rSCAN predicts that NaBa2O6I in Fm-3m has a computed smallest direct gap of 3.274 eV.
MACE-MPA-0 (machine-learned potential) predicts that AgSn2Se3 in C2/c has a shear modulus (Hill average) of 18.88 GPa, a Young's modulus (Hill average) of 50.49 GPa, a highest zone-centre vibration of the computed cell of 139.9 cm⁻¹, an energy relative to the Immm order of -0.513 meV/atom, a Poisson's ratio (Hill average) of 0.337 and a longitudinal speed of sound in a polycrystal of 3.444 km/s.
vdW-DF-C09 predicts that CuIrTi2Hf2 in P4/mmm (-3.6% biaxial strain in the (001) plane) has a density of states within about 0.2 eV of the Fermi level of 0.558 states/eV per atom.
HSE06 gives ZrGeO4 in P4/nbm (+1% biaxial strain in the (001) plane) a lattice constant a of 5.170 Å, a lattice constant c of 4.663 Å, a density of 6.072 g/cm³, a mean distance to the nearest neighbour of 1.853 Å, a shortest distance from Zr to its first shell of neighbours of 2.215 Å and a longest distance from Zr to its first shell of neighbours of 2.215 Å.
LDA predicts that LiPt2 in Fd-3m has a volume of 16 Å³/atom. In experiments on LiPt2 (Fd-3m), the volume is 18.29 Å³/atom (diffraction).
MS1 predicts that ytterbium oxychloride in R-3m (-3% uniaxial strain along [11-20]) (remark: 4f levels left out) has a computed smallest direct gap of 5.640 eV.
r²SCAN gives Cu8NbTi in P4/m a formation energy of 0.0 eV/atom.
r²SCAN predicts that MgZn2Se3 in I-4m2 has a hole mass (harmonic mean over directions) of 0.371 m_e.
r²SCAN gives RhSn4 in P3121 (+2% biaxial strain in the (11-20) plane) a lattice constant a of 6.909 Å, a lattice constant c of 8.827 Å, a density of 8.035 g/cm³, a mean distance to the nearest neighbour of 2.777 Å, a shortest distance from Sn to its first shell of neighbours of 2.736 Å and a longest distance from Sn to its first shell of neighbours of 3.442 Å. Measurements on unstrained RhSn4 (P3121) find a = 6.784, c = 8.616 Å (single crystal, 300 K, X-ray diffraction).
SevenNet-0 (machine-learned potential) gives MnAu3Mg in P21/m a lowest optical phonon at the zone centre (negative if imaginary) of 31.90 cm⁻¹.
LDA predicts that Sn3Pd4Hf in R-3m has a density of states within about 0.2 eV of the Fermi level of 0.441 states/eV per atom.
PBEsol gives Ga2CoRh4Mg in P4/mmm (+2.4% shear strain between [001] and [110]) a computed band gap of 0.0 eV.
GW (G0W0 from PBE) gives PdIn in Pm-3m (+3% biaxial strain in the (111) plane) a computed band gap of 0.0 eV. Experimentally, unstrained PdIn (B2, Pm-3m) has a band gap of 0 eV (a metal, no gap).
r²SCAN gives B2Al5As4Bi3 in R3m (at 2 GPa) a change in volume of -2.837 %.
HSE06 gives caesium dichlorobromide in P63/mmc (+3% biaxial strain in the (0001) plane) a computed band gap of 4.0 eV.
rVV10 predicts that C6H8N2O2 in P21/c (-1.2% biaxial strain in the (001) plane) (remark: doubtful) has a hole mass (harmonic mean over directions) of 2.816 m_e.